Simulation summary

[r2SCAN] wurtzite CdSe, -2.4% biaxial strain in the (0001) plane: volume = 28.2 Å³/atom [expt.: unstrained CdSe (P63mc): volume 28.05 Å³/atom (diffraction)]
[PBE] Ag2TaNbO6 [R3], +1.2% biaxial strain in the (0001) plane: theoretical bandgap = 1.79 eV
[SevenNet-0 (machine-learned potential)] Zn3GaAlO6 [R3m], -3% uniaxial strain along [0001]: strain-induced change in total energy = 6.880 meV per atom, applied uniaxial stress (σ > 0 for tension) = -6.414 GPa
[PBE] trigonal ZrWSe₂Te₂ [P3m1] (remark: doubtful): N(E) within ~0.4 eV of EF = 0.500 states/eV per atom
[PBE+U] rhombohedral Ba₅Nb₄MnO₁₅ [R3̄m]: total magnetic moment per atom = 0.22 Bohr magnetons per atom
[r2SCAN] orthorhombic BiSbO₂Te₂ [Cmmm]: N(E) within ~0.2 eV of EF = 0.327 states/eV per atom
[r2SCAN+SOC] In2B4N3Sb3 [P3m1]: N(E) within ~0.4 eV of EF = 0.169 states/eV per atom
[PBE] Bi8Se3S [P3m1], +2.4% uniaxial strain along [0001], other dimensions held: N(E) within ~0.4 eV of EF = 0.436 states/eV per atom, applied uniaxial stress (σ > 0 for tension) = 1.103 GPa
[HSE06] HfGeO4 [Cmmm]: theoretical min. direct gap = 3.148 eV
[r2SCAN] Na2Cu4S3 [C2/m], +1.2% biaxial strain in the (010) plane: volume = 16.6 Å³/atom [expt.: unstrained Na2Cu4S3 (C2/m): volume 16.50 Å³/atom (diffraction)]
[SevenNet-l3i5 (machine-learned potential)] tetragonal HfTaNbSi₃ [I4mm]: volume = 17.8 Å³/atom
[PBEsol] monoclinic WMoP₂As₂ [Cm], -1% uniaxial strain along [001]: volume = 15.5 Å³/atom
[RPBE] wurtzite GaSb [P63mc]: volume = 31.5 Å³/atom
[SCAN] trigonal MgGeAs₂ [P3m1]: formation energy per atom = -0.20 eV/atom
[GLLB-SC] Ga3PAs2 [P3m1], at 4 GPa: harmonic average of the effective mass of holes over crystal directions = 0.196 m_0
[PET-OMAD-S (machine-learned potential)] tetragonal GaAl₂ [I4/mmm], at 5 GPa: min. optical phonon freq. at Γ (imag. as negative) = 99.57 1/cm
[SevenNet-l3i5 (machine-learned potential)] monoclinic Pd₄GeSi₃ [Pm]: K0 = 146 GPa
[r2SCAN] HfTi2V2N5 [R-3m], +0.8% uniaxial strain along [0001]: lattice parameter a = 3.021 Å, lattice constant c = 36.60 Å, crystal density = 7.684 g/cc, mean nearest-neighbour distance = 2.114 Å, shortest Hf–neighbor distance in the first coordination shell = 2.180 Å, longest Hf bond length in the first coordination shell = 2.180 Å
[PBEsol] orthorhombic Sn₃Si₅ [Cmm2]: K0 = 68 GPa
[r2SCAN] rhombohedral BiSbSe₃ [R3m], at 4 GPa: volume change = -7.587 %
[LDA] hexagonal RbCdBr₃ [P6₃mc] (remark: doubtful): harmonic average of the effective mass of holes over crystal directions = 0.768 m_0
[PBE] TaNbC2 [R-3m]: formation energy per atom = -0.64 eV/atom
[PBEsol] tetragonal ScGe₂NbO₈ [I4̄], +2% uniaxial strain along [001]: lattice parameter a = 4.773 Å, lattice constant c = 10.62 Å, crystal density = 5.643 g/cc, mean nearest-neighbour distance = 1.830 Å, shortest Nb–neighbor distance in the first coordination shell = 2.011 Å, longest Nb bond length in the first coordination shell = 2.232 Å
[LDA] cubic perovskite CsGeI₃: theoretical bandgap = 0.53 eV [expt.: CsGeI3 (R3m): band gap 1.6 eV]
[r2SCAN] monoclinic Ge₅Si₂C₃ [Cm], at 4 GPa: lattice parameter a = 20.96 Å, b-axis length = 2.825 Å, lattice constant c = 4.691 Å, crystal density = 5.560 g/cc, mean nearest-neighbour distance = 2.013 Å, shortest Ge–neighbor distance in the first coordination shell = 1.909 Å
[MACE-MPA-0 (machine-learned potential)] Mn6ZnGaC2 [P4/mmm]: elastic tensor component C44 = 82.82 GPa
[PBEsol] orthorhombic HfZrSe₄ [Cmmm], at 4 GPa: lattice parameter a = 8.895 Å, b-axis length = 8.898 Å, lattice constant c = 3.704 Å, crystal density = 6.635 g/cc, mean nearest-neighbour distance = 2.585 Å, mean distance between the selenium site and the 3 closest atoms = 2.605 Å
[PBEsol] cubic LuTbMn₄ [F4̄3m]: crystal density = 10.56 g/cc, mean nearest-neighbour distance = 2.628 Å, lattice parameter a = 7.035 Å, mean distance between the manganese site and the 6 closest atoms = 2.487 Å
[PBEsol] trigonal Ga₂NP [P3m1]: formation energy per atom = -0.24 eV/atom
[PET-MAD-S 1.6 (machine-learned potential)] trigonal BiSbTe [P3m1], +4.5% uniaxial strain along [1-100], other dimensions held: strain-induced change in total energy = 10.53 meV per atom, applied uniaxial stress (σ > 0 for tension) = 2.117 GPa
[PBEsol] cubic Na₂KBiF₆ [Fm3̄m] (remark: without LO-TO splitting): highest-frequency Γ mode without LO–TO splitting = 487 1/cm
[PBEsol] WMoTe4, sheet, +2.4% biaxial strain in its plane: min. optical phonon freq. at Γ (imag. as negative) = 69.82 1/cm